Simulation summary

When Na5InSe2S2 (space group P21) (+1% uniaxial strain along [001], other dimensions held) is calculated with PET-MAD-S 1.6 (machine-learned potential), the energy relative to the unstrained cell is 0.309 meV/atom and the uniaxial stress, positive in tension is 0.395 GPa. When Ni4HfZrSi4 (space group Cmmm, #65) (-0.5% [010] uniaxial strain) is calculated with rSCAN, the density of states within about 0.2 eV of the Fermi level is 0.487 states/eV per atom. We ran SevenNet-0 (machine-learned potential) on CrFePd6 (space group I4mm) and found that its elastic constant C44 is 72.89 GPa, its Poisson's ratio (Hill average) is 0.375, its longitudinal speed of sound in a polycrystal is 4.699 km/s, its transverse speed of sound in a polycrystal is 2.101 km/s and its elastic Debye temperature is 287.3 K. When PbFCl-type zirconium oxide sulfide (-1% [110] uniaxial strain) is calculated with DFT (r2SCAN), the volume is 13.7 Å³ per atom. In experiments on unstrained ZrOS (P213), the volume is 15.40 Å³/atom (diffraction). We ran DFT (PBE) on tungsten triselenide (space group P4/nmm, #129) and found that its density is 4.688 g/cm³, its mean distance to the nearest neighbour is 2.359 Å, its lattice constant a is 6.702 Å and its mean distance from the Se site to its first shell of neighbours is 2.415 Å. When Al2B3N5 (space group Cm, #8) is calculated with DFT (PBE), the volume is 9.0 Å³ per atom. When HfZrN2 (space group R-3m) (-1.5% biaxial strain in the (0001) plane) is calculated with PET-OMAD-S (machine-learned potential), the volume is 11.4 Å³ per atom. We ran PBE+D3(BJ) on 6H-carborundum (biaxially strained by -1.6% in the (0001) plane) and found that its calculated band gap is 1.94 eV. In experiments on unstrained SiC (6H, P63mc), the band gap is 2.86 eV (298 K, indirect). We ran DFT (LDA) on SnSi3 (space group R3, #146) and found that its calculated band gap is 0.30 eV. When HgCd3S3Se (space group P3m1, #156) is calculated with DFT (LDA) (remark: doubtful: it includes the strain energy of another functional's geometry), the formation energy is -0.52 eV per atom. We ran DFT (LDA) on a nanosheet of mercury dichloride and found that its calculated smallest direct gap is 2.415 eV. When PdNi2 (space group Immm) (+2% biaxial strain in the (010) plane, other dimensions held) is calculated with DFT (PBEsol), the mean distance to the nearest neighbour is 2.538 Å, the shortest distance from Pd to its first shell of neighbours is 2.586 Å and the longest distance from Pd to its first shell of neighbours is 2.657 Å. We ran DFT (PBEsol) on SnGeO4 (space group Pnc2, #30) and found that its mean electron effective mass is 0.18 electron masses. When BaPd2P2 (space group P4/mmm, #123) is calculated with DFT (PBE) (remark: without LO-TO splitting), the highest zone-center phonon frequency is 329 cm⁻¹. We ran DFT (PBEsol) on tetragonal lead titanium oxide (biaxially strained by -3% in the (001) plane) (remark: without LO-TO splitting) and found that its highest zone-center phonon frequency is 734 cm⁻¹. Measurements on unstrained PbTiO3 (tetragonal perovskite, P4mm) find a highest zone-centre phonon of 626.8 cm⁻¹ (ceramic, 300 K, unpolarised Raman). We ran DFT (PBEsol) on Sn3Si5 (space group P-43m, #215) and found that its mean electron effective mass is 0.17 electron masses.